Simulation summary

1. NiPt (I4_1/amd), same cell size and shape as NiCu: DFT-PBE mean Fermi velocity 2.503 10⁵ m/s, spin polarisation near the Fermi level -16.29 %, largest spin moment on one atom 0.431 μB, Drude plasma energy (mean over directions) 5.705 eV, Drude plasma energy (in the basal plane) 6.102 eV, Drude plasma energy (along c) 4.815 eV [experiment: unstrained Ni0.5Pt0.5 (alloy, Fm-3m): ordered moment = 0.28 μB (for Ni, magnetic diffuse neutron scattering)]
2. WS2 (P63/mmc), +1% biaxial strain in the (0001) plane: PET-OMat-S+D3(BJ) (machine-learned potential) (remark: without LO-TO splitting) highest zone-center phonon frequency 432 cm⁻¹ [experiment: WS2 (P63/mmc): highest zone-centre phonon = 438 cm⁻¹ (at 300 K, by infrared reflectance, on a pressed pellet)]
3. Ga3AlO6 (R3): GFN1-xTB (tight binding) volume 10.3 Å³ per atom
4. SnPbZrTiO6 (Imm2), +1.2% biaxial strain in the (001) plane: DFT-PBEsol hole mass (harmonic mean over directions) 0.570 m_e, energy relative to the unstrained cell 2.141 meV/atom, mean in-plane stress, positive in tension 2.325 GPa
5. PtPdS4, two-dimensional crystal, both in-plane lattice constants changed by +1.5%: rev-vdW-DF2 ionization potential 6.20 eV
6. GeHf2N4 (Pm): DFT-PBEsol volume 14.7 Å³ per atom
7. CsLiTa2O6 (R3m): SevenNet-l3i5 (machine-learned potential) (remark: without LO-TO splitting) highest zone-center phonon frequency 863 cm⁻¹
8. 3R-molybdenum(IV) sulfide (R3m), -1% strain applied along the [0001] axis: DFT (LDA) energy relative to the unstrained cell 0.331 meV/atom, uniaxial stress, positive in tension -0.649 GPa
9. Ga6TeSe2S3, two-dimensional crystal, uniaxial ε = +0.8% along the shortest lattice translation: DFT-PBEsol (remark: doubtful) electron affinity 4.23 eV
10. Li2Pb (Fd-3m): DFT-PBE bulk modulus 25 GPa
11. W2Pt (Fm-3m): EAM (force field) volume 19.1 Å³ per atom
12. Sc2SbFeO6 (Cm): DFT-PBEsol calculated band gap 0.60 eV